Calculated properties

Q: What does r2SCAN meta-GGA give for BiNbC2 in P63mc?
A: The electronic density of states near the Fermi level (within about 0.2 eV) is 0.166 states/eV per atom.

Q: What does LAK give for TaWC2 in #25?
A: The electronic density of states near the Fermi level (within about 0.2 eV) is 0.624 states/eV per atom and the average Fermi velocity is 3.565 10⁵ m/s.

Task: estimate the optB88-vdW result for HfTaTi2Si4 in #47 (at 12 GPa).
Answer: electronic density of states near the Fermi level (within about 0.2 eV) 0.498 states/eV per atom

Task: estimate the optB88-vdW result for GeSi2C3 in #156.
Answer: electronic density of states near the Fermi level (within about 0.2 eV) 0.236 states/eV per atom

Task: estimate the DFT (PBEsol) result for Pd2B in #140.
Answer: electronic density of states near the Fermi level (within about 0.2 eV) 0.390 states/eV per atom

Task: estimate the DFT-LDA result for V3RuCo2Si3 in #44.
Answer: electronic density of states near the Fermi level (within about 0.2 eV) 0.525 states/eV per atom

Task: estimate the DFT-LDA result for TeSe3 in #123 (+0.8% uniaxial strain along [001]).
Answer: electronic density of states near the Fermi level (within about 0.2 eV) 0.494 states/eV per atom, average Fermi velocity 12.65 10⁵ m/s and longitudinal stress in uniaxial tension (+) or compression (−) 0.894 GPa

Q: What does DFT (PBE) give for RhCu2Al3 in #42 (at 2.5 GPa)?
A: The electronic density of states near the Fermi level (within about 0.2 eV) is 0.375 states/eV per atom.

Q: What does DFT (PBEsol) give for TiHf in R-3m?
A: The electronic density of states near the Fermi level (within about 0.2 eV) is 1.620 states/eV per atom, the average Fermi velocity is 3.782 10⁵ m/s and the energy relative to the Pmm2 phase is 107.8 meV per atom.

Q: What does DFT-LDA give for B20 MnSi in P213 (-2.25% biaxial strain in the (001) plane)?
A: The electronic density of states near the Fermi level (within about 0.2 eV) is 0.991 states/eV per atom, the spin polarization P close to the Fermi level is -6.20 % and the max. atomic spin moment ms is 0.502 μ_B.
In experiments on unstrained MnSi (B20, P213), the ordered moment is 0.4 μB (for Mn, approximate, helical ordered state).

Q: What does WC give for SrCN2 in R-3m (remark: doubtful)?
A: The electronic density of states near the Fermi level (within about 0.2 eV) is 0.139 states/eV per atom.

Q: What does r2SCAN meta-GGA give for a 2D sheet of ordered NbSe1.5Te0.5 (+3% biaxial strain in its plane)?
A: The electronic density of states near the Fermi level (within about 0.2 eV) is 0.786 states/eV per atom.

Q: What does DFT-LDA give for alpha-Ti?
A: The electronic density of states near the Fermi level (within about 0.2 eV) is 1.062 states/eV per atom and the average Fermi velocity is 2.739 10⁵ m/s.

Task: estimate the rev-vdW-DF2 result for TaMoS3Se in #156 (+1% uniaxial strain along [1-100]).
Answer: electronic density of states near the Fermi level (within about 0.2 eV) 0.429 states/eV per atom, strain energy 0.935 meV per atom and longitudinal stress in uniaxial tension (+) or compression (−) 1.689 GPa

Task: estimate the DFT (PBE) result for InMnH3 in #160.
Answer: electronic density of states near the Fermi level (within about 0.2 eV) 0.310 states/eV per atom, spin polarization P close to the Fermi level -10.74 % and max. atomic spin moment ms 1.224 μ_B

Task: estimate the DFT (PBEsol) result for FePdNiPt in #123 (-2.4% biaxial strain in the (001) plane).
Answer: electronic density of states near the Fermi level (within about 0.2 eV) 0.941 states/eV per atom, spin polarization P close to the Fermi level -60.25 %, max. atomic spin moment ms 3.074 μ_B, strain energy 14.62 meV per atom and mean in-plane stress σ∥ (positive = tensile) -7.774 GPa

Task: estimate the AM05 result for AgIn2 in #166.
Answer: electronic density of states near the Fermi level (within about 0.2 eV) 0.377 states/eV per atom, average Fermi velocity 11.48 10⁵ m/s, intraband plasma frequency ωp (isotropic average) 9.804 eV, ωp (basal plane) 9.912 eV, Drude ħω_p (c-axis component) 9.583 eV and directionally averaged resistivity–mean free path product 7.426 10⁻¹⁶ Ω m²

Task: estimate the DFT (PBEsol) result for Ti2Ru4IrAl3 in #99 (-2.4% biaxial strain in the (001) plane, other dimensions held) (remark: doubtful: the k-mesh, or the interpolation on it, may be too coarse).
Answer: electronic density of states near the Fermi level (within about 0.2 eV) 0.441 states/eV per atom

Task: estimate the DFT (PBEsol) result for FeCo3Ni3Ge in #99 (-3.6% uniaxial strain along [100]).
Answer: electronic density of states near the Fermi level (within about 0.2 eV) 0.945 states/eV per atom, spin polarization P close to the Fermi level -35.38 %, max. atomic spin moment ms 2.499 μ_B, strain energy 5.936 meV per atom and longitudinal stress in uniaxial tension (+) or compression (−) -4.723 GPa

Q: What does revPBE give for ordered W0.25Mo0.75N in #164 (-2.25% uniaxial strain along [0001])?
A: The electronic density of states near the Fermi level (within about 0.2 eV) is 0.374 states/eV per atom.

Task: estimate the DFT (PBEsol) result for TiNbH4 in #166.
Answer: electronic density of states near the Fermi level (within about 0.2 eV) 0.376 states/eV per atom

Q: What does r2SCAN meta-GGA give for a sheet of TaNb2Te6?
A: The electronic density of states near the Fermi level (within about 0.2 eV) is 0.616 states/eV per atom.

Task: estimate the DFT (PBE) result for AgCuSn2 in #25.
Answer: electronic density of states near the Fermi level (within about 0.2 eV) 0.370 states/eV per atom and average Fermi velocity 9.278 10⁵ m/s

Task: estimate the r2SCAN meta-GGA result for a 2D sheet of ordered MoTaSe1.5Te2.5.
Answer: electronic density of states near the Fermi level (within about 0.2 eV) 0.392 states/eV per atom

Q: What does DFT-LDA give for HfZrNbN3 in #107 (+2% biaxial strain in the (110) plane) (remark: doubtful: the average over energy may be far from the value at the Fermi level itself, and can even change the other way)?
A: The electronic density of states near the Fermi level (within about 0.2 eV) is 0.330 states/eV per atom.

Task: estimate the DFT (PBE) result for NiRu3Al3 in Cm (on the lattice of NiCu3Al3).
Answer: electronic density of states near the Fermi level (within about 0.2 eV) 0.684 states/eV per atom

Task: estimate the LDA (VWN) result for TaPtGe in #129.
Answer: electronic density of states near the Fermi level (within about 0.2 eV) 0.675 states/eV per atom

Q: What does DFT (PBE) give for PtNi in #59?
A: The electronic density of states near the Fermi level (within about 0.2 eV) is 1.444 states/eV per atom, the spin polarization P close to the Fermi level is -62.35 % and the max. atomic spin moment ms is 0.792 μ_B.
In the lab, Ni0.5Pt0.5 (alloy, Fm-3m) shows an ordered moment of 0.28 μB (for Ni, magnetic diffuse neutron scattering).

Task: estimate the PBEsol+SOC result for RuTi in #221 (on the lattice of RuAl).
Answer: electronic density of states near the Fermi level (within about 0.2 eV) 0.251 states/eV per atom and average Fermi velocity 7.886 10⁵ m/s

Q: What does WC+SOC give for LiPd in #187 (+3% biaxial strain in the (10-10) plane)?
A: The electronic density of states near the Fermi level (within about 0.2 eV) is 0.342 states/eV per atom and the average Fermi velocity is 7.257 10⁵ m/s.

Task: estimate the revTPSS result for Fe2CoAl in P4/mmm.
Answer: electronic density of states near the Fermi level (within about 0.2 eV) 0.744 states/eV per atom, average Fermi velocity 2.531 10⁵ m/s, spin polarization P close to the Fermi level -72.84 % and max. atomic spin moment ms 2.456 μ_B

Q: What does DFT (PBEsol) give for karelianite (V2O3) (+1.5% biaxial strain in the (0001) plane, other dimensions held) (remark: doubtful)?
A: The electronic density of states near the Fermi level (within about 0.2 eV) is 0.324 states/eV per atom and the spin polarization P close to the Fermi level is 39.58 %.